Crystal  Space group  System  Theory  Result  experimental value
hexagonal Ba3Nb2O9Zr  P63/mmc  start: r²SCAN  derived from DFT (r²SCAN)  band gap of the r2SCAN run from which G0W0 starts 0.57 eV  -
rutile germanium oxide  -  -  r²SCAN  electronic permittivity by r2SCAN 3.99  electronic permittivity = 4.1 (in the basal plane)
tetragonal AsLiMg  P4/nmm  -  r²SCAN+rVV10  density 2.92 g/cm³; energy above competing phases 132 meV/atom; cohesive energy 2.92 eV/atom  -
Mn5Si3-type pentaniobium trisilicide (10-11) surface  -  -  r²SCAN  work function 3.88 eV  -